Computed values

MACE-MPA-0 (machine-learned potential) run on tetragonal Ag4Au3Bi4Cu in I-42m, no. 121 (remark: without LO-TO splitting) finished: maximum zone-center phonon frequency (no LO-TO splitting) = 124 cm⁻¹
r2SCAN meta-GGA run on tetragonal GeMgNa2Se4 in I-4, no. 82, at p = 1 GPa (remark: without LO-TO splitting) finished: maximum zone-center phonon frequency (no LO-TO splitting) = 322 cm⁻¹
PET-MAD-S 1.6 (machine-learned potential) run on hexagonal At3CaRb in P63/mmc, no. 194 (remark: without LO-TO splitting) finished: maximum zone-center phonon frequency (no LO-TO splitting) = 224 cm⁻¹
DFT (PBEsol) run on tetragonal NbRh2Zn in I4/mmm, no. 139 (remark: without LO-TO splitting) finished: maximum zone-center phonon frequency (no LO-TO splitting) = 218 cm⁻¹
r2SCAN meta-GGA run on orthorhombic Mg2O4Si in Fddd, no. 70 (remark: without LO-TO splitting) finished: maximum zone-center phonon frequency (no LO-TO splitting) = 988 cm⁻¹ [experiment: Mg2O4Si (spinel, Fd-3m): highest zone-centre phonon = 837 cm⁻¹ (powder, micro-Raman)]
r2SCAN meta-GGA run on tetragonal HfN2OZr in I4mm, no. 107, at p = 6 GPa (remark: without LO-TO splitting) finished: maximum zone-center phonon frequency (no LO-TO splitting) = 825 cm⁻¹
DFT (PBEsol) run on In4GaP5 in I-4, -4.5% uniaxial strain along [100] (remark: without LO-TO splitting) finished: maximum zone-center phonon frequency (no LO-TO splitting) = 358 cm⁻¹
SOGGA run on Rb4HClBr2 in P2/m, -3% uniaxial strain along [001] (remark: without LO-TO splitting) finished: maximum zone-center phonon frequency (no LO-TO splitting) = 453 cm⁻¹
AM05 run on ZnSnF6 in R-3 (remark: doubtful: it relaxed to a cell whose proportions differ from the given one's by over 8%; without LO-TO splitting) finished: maximum zone-center phonon frequency (no LO-TO splitting) = 569 cm⁻¹
r2SCAN meta-GGA run on tetragonal In2N4ZnZr in I-4, no. 82 (remark: without LO-TO splitting) finished: maximum zone-center phonon frequency (no LO-TO splitting) = 685 cm⁻¹
r2SCAN+rVV10 run on monoclinic As4BaSn4Sr in P2/m, no. 10, in the unit cell of BaSrGe4As4 (remark: without LO-TO splitting) finished: maximum zone-center phonon frequency (no LO-TO splitting) = 222 cm⁻¹
DFT (PBEsol) run on V2WMo in Fm-3m, at 3 GPa (remark: without LO-TO splitting) finished: maximum zone-center phonon frequency (no LO-TO splitting) = 301 cm⁻¹
rVV10 run on monoclinic AuPS2 in Pm, no. 6, +2% (100) biaxial strain, out-of-plane dimension fixed (remark: without LO-TO splitting) finished: maximum zone-center phonon frequency (no LO-TO splitting) = 544 cm⁻¹
DFT (PBEsol) run on Mn7Al2 in P-3m1 (remark: doubtful; without LO-TO splitting) finished: maximum zone-center phonon frequency (no LO-TO splitting) = 406 cm⁻¹
r2SCAN meta-GGA run on NiAs-type MgO (remark: without LO-TO splitting) finished: maximum zone-center phonon frequency (no LO-TO splitting) = 625 cm⁻¹ [experiment: MgO (rocksalt, Fm-3m): highest zone-centre phonon = 401 cm⁻¹ (powder, IR absorption)]
r2SCAN meta-GGA run on orthorhombic ordered Sn0.4Si0.1Ge0.5 in Imm2, no. 44, ε_biax = -3% in the (010) plane (remark: without LO-TO splitting) finished: maximum zone-center phonon frequency (no LO-TO splitting) = 366 cm⁻¹